First-principles data

Task: estimate the LDA result for gamma′-Co$_{4}$N (under 4 GPa pressure).
Answer: electronic density of states near the Fermi level (within about 0.2 eV) 1.428 states/eV per atom, spin polarisation of the electronic states near the Fermi level -73.50 % and maximum local spin moment 1.839 μB
As measured, Co4N (Pm-3m) has an ordered moment of 1.43 μB (film, for Co, 300 K, XMCD).

Q: What does mBEEF give for intermetallic Ni$_{3}$Fe$_{4}$ [I4/mmm, #139]?
A: The electronic density of states near the Fermi level (within about 0.2 eV) is 0.962 states/eV per atom, the spin polarisation of the electronic states near the Fermi level is -71.50 % and the maximum local spin moment is 2.850 μB.

Q: What does HISS give for FePdS$_{2}$ (iron palladium sulfide) [P-6m2, #187] (under 4 GPa pressure)?
A: The electronic density of states near the Fermi level (within about 0.2 eV) is 0.270 states/eV per atom, the spin polarisation of the electronic states near the Fermi level is 64.99 % and the maximum local spin moment is 3.145 μB.

Task: estimate the PBEsol+D3(BJ) result for GeO$_{2}$ [Fm-3m, #225].
Answer: electronic density of states near the Fermi level (within about 0.2 eV) 0.088 states/eV per atom

Q: What does optPBE-vdW give for intermetallic MoCo$_{4}$Al$_{5}$ [P4/mmm, #123] ((001)-plane biaxial strain: -1.2%)?
A: The electronic density of states near the Fermi level (within about 0.2 eV) is 0.619 states/eV per atom, the energy relative to the unstrained structure is 0.939 meV per atom and the average in-plane stress (tensile positive) is -0.921 GPa.

Q: What does HISS give for intermetallic IrPtNiGa [P4/nmm, #129] (remark: doubtful: it relaxed to a cell whose proportions differ from the given one's by over 8%)?
A: The electronic density of states near the Fermi level (within about 0.2 eV) is 0.176 states/eV per atom, the spin polarisation of the electronic states near the Fermi level is -0.87 % and the maximum local spin moment is 1.350 μB.

Task: estimate the LDA result for intermetallic Ir$_{5}$Cu [P4/mmm, #123] (lattice parameters set to Ni$_{5}$Cu values).
Answer: electronic density of states near the Fermi level (within about 0.2 eV) 0.631 states/eV per atom

Task: estimate the optB88-vdW result for Sc$_{4}$GeSe$_{3}$ [Cmmm, #65].
Answer: electronic density of states near the Fermi level (within about 0.2 eV) 0.469 states/eV per atom

Q: What does HISS give for intermetallic Sr$_{4}$RhAg$_{3}$ [R-3m, #166]?
A: The electronic density of states near the Fermi level (within about 0.2 eV) is 0.434 states/eV per atom, the G$_{VRH}$ is 14.72 GPa, the E$_{VRH}$ is 38.23 GPa, the C11 is 48.69 GPa, the C12 is 24.67 GPa and the C13 is 20.40 GPa.

Q: What does r2SCAN give for intermetallic Ni$_{4}$In [Imma, #74]?
A: The electronic density of states near the Fermi level (within about 0.2 eV) is 0.766 states/eV per atom, the spin polarisation of the electronic states near the Fermi level is -43.14 % and the maximum local spin moment is 0.518 μB.

Task: estimate the rev-vdW-DF2 result for Sr$_{4}$Au$_{3}$Sb (strontium gold antimonide) [I4/mmm, #139].
Answer: electronic density of states near the Fermi level (within about 0.2 eV) 0.557 states/eV per atom

Q: What does MS-B86bl give for intermetallic Ru$_{2}$NiAl$_{3}$ [P4/mmm, #123] (uniaxial [001] strain of +0.8%)?
A: The electronic density of states near the Fermi level (within about 0.2 eV) is 0.537 states/eV per atom, the energy relative to the unstrained structure is 0.397 meV per atom and the stress along the uniaxial loading direction (positive for tension) is 1.944 GPa.

Task: estimate the HSE06 result for intermetallic TiAg [I4$_{1}$/amd, #141].
Answer: electronic density of states near the Fermi level (within about 0.2 eV) 0.432 states/eV per atom, spin polarisation of the electronic states near the Fermi level -9.41 % and maximum local spin moment 1.597 μB

Task: estimate the OFR2 result for intermetallic TaRuCoGa [F-43m, #216] (biaxially strained by +2% in the (111) plane, cell otherwise fixed).
Answer: electronic density of states near the Fermi level (within about 0.2 eV) 0.381 states/eV per atom, average band velocity magnitude at E$_{F}$ 3.317 10⁵ m/s, spin polarisation of the electronic states near the Fermi level 97.91 %, maximum local spin moment 0.968 μB, energy relative to the unstrained structure 16.77 meV per atom and average in-plane stress (tensile positive) 10.11 GPa

Task: estimate the LDA result for Ag (biaxially strained by +1.5% in the (110) plane, cell otherwise fixed).
Answer: electronic density of states near the Fermi level (within about 0.2 eV) 0.276 states/eV per atom and average band velocity magnitude at E$_{F}$ 13.88 10⁵ m/s

Task: estimate the WC result for TiMoAs$_{2}$ (titanium molybdenum arsenide) [Pmc2$_{1}$, #26].
Answer: electronic density of states near the Fermi level (within about 0.2 eV) 0.456 states/eV per atom

Q: What does LDA give for intermetallic Sc$_{2}$RuCu [Fm-3m, #225]?
A: The electronic density of states near the Fermi level (within about 0.2 eV) is 0.566 states/eV per atom and the average band velocity magnitude at E$_{F}$ is 5.282 10⁵ m/s.

Task: estimate the WC result for Mo2Ga2C [P63/mmc] (-1.6% uniaxial strain along [0001]).
Answer: electronic density of states near the Fermi level (within about 0.2 eV) 0.431 states/eV per atom

Q: What does AM05 give for δ-Pd$_{2}$Al$_{3}$?
A: The electronic density of states near the Fermi level (within about 0.2 eV) is 0.234 states/eV per atom.

Q: What does LDA give for Ti2NbMn3 [P4/mmm] (-2.25% uniaxial strain along [001], other dimensions held)?
A: The electronic density of states near the Fermi level (within about 0.2 eV) is 0.818 states/eV per atom, the energy relative to the unstrained structure is 9.092 meV per atom and the stress along the uniaxial loading direction (positive for tension) is -9.877 GPa.

Task: estimate the PBEsol+SOC result for PoSe$_{3}$ [Im-3m, #229] ((001)-plane biaxial strain: +0.75%).
Answer: electronic density of states near the Fermi level (within about 0.2 eV) 0.545 states/eV per atom and average band velocity magnitude at E$_{F}$ 10.86 10⁵ m/s

Task: estimate the BEEF-vdW result for Ti$_{3}$STe$_{5}$ [P3m1, #156] ((0001)-plane biaxial strain: +3%).
Answer: electronic density of states near the Fermi level (within about 0.2 eV) 0.586 states/eV per atom

Task: estimate the optB88-vdW result for intermetallic Hf$_{2}$CoCu$_{3}$Al$_{2}$ [P3m1, #156] (uniaxial [11-20] strain of +1.6%).
Answer: electronic density of states near the Fermi level (within about 0.2 eV) 0.546 states/eV per atom

Q: What does PBEsol give for MgLa$_{2}$TaO$_{6}$ (magnesium lanthanum tantalum oxide) [R-3, #148]?
A: The electronic density of states near the Fermi level (within about 0.2 eV) is 0.423 states/eV per atom.

Q: What does r2SCAN give for intermetallic BaNi$_{2}$Ga [P6$_{3}$/mmc, #194]?
A: The electronic density of states near the Fermi level (within about 0.2 eV) is 0.536 states/eV per atom.

Task: estimate the MS2 result for La$_{3}$SnN$_{2}$ (lanthanum tin nitride) [I4/mmm, #139] (under 3 GPa pressure).
Answer: electronic density of states near the Fermi level (within about 0.2 eV) 0.539 states/eV per atom

Task: estimate the BEEF-vdW result for Ba$_{2}$AgHg$_{4}$Sb$_{3}$ (barium silver mercury antimonide) [P-4m2, #115] (remark: doubtful).
Answer: electronic density of states near the Fermi level (within about 0.2 eV) 0.377 states/eV per atom

Q: What does PBEsol give for intermetallic W$_{3}$Mo$_{3}$Pt$_{2}$ [P-4m2, #115] ((001)-plane biaxial strain: -1.2%)?
A: The electronic density of states near the Fermi level (within about 0.2 eV) is 0.796 states/eV per atom, the energy relative to the unstrained structure is 4.588 meV per atom and the average in-plane stress (tensile positive) is -3.844 GPa.

Task: estimate the OFR2 result for intermetallic MoCuAl$_{2}$ [P4/mmm, #123].
Answer: electronic density of states near the Fermi level (within about 0.2 eV) 0.669 states/eV per atom and average band velocity magnitude at E$_{F}$ 3.113 10⁵ m/s

Q: What does HSE06 give for intermetallic Cu$_{4}$NiSn [C2, #5] (lattice parameters set to Cu$_{4}$AuSn values)?
A: The electronic density of states near the Fermi level (within about 0.2 eV) is 0.256 states/eV per atom.

Q: What does BEEF-vdW give for intermetallic YZnGa [P-6m2, #187]?
A: The electronic density of states near the Fermi level (within about 0.2 eV) is 0.598 states/eV per atom, the average band velocity magnitude at E$_{F}$ is 5.184 10⁵ m/s and the relative total energy (P63/mmc phase taken as zero) is 11.56 meV per atom.

Task: estimate the PBEsol result for FeB-type MnB ((010)-plane biaxial strain: -0.75%).
Answer: electronic density of states near the Fermi level (within about 0.2 eV) 0.645 states/eV per atom, spin polarisation of the electronic states near the Fermi level 29.90 %, maximum local spin moment 1.731 μB, energy relative to the unstrained structure 1.939 meV per atom and average in-plane stress (tensile positive) -4.011 GPa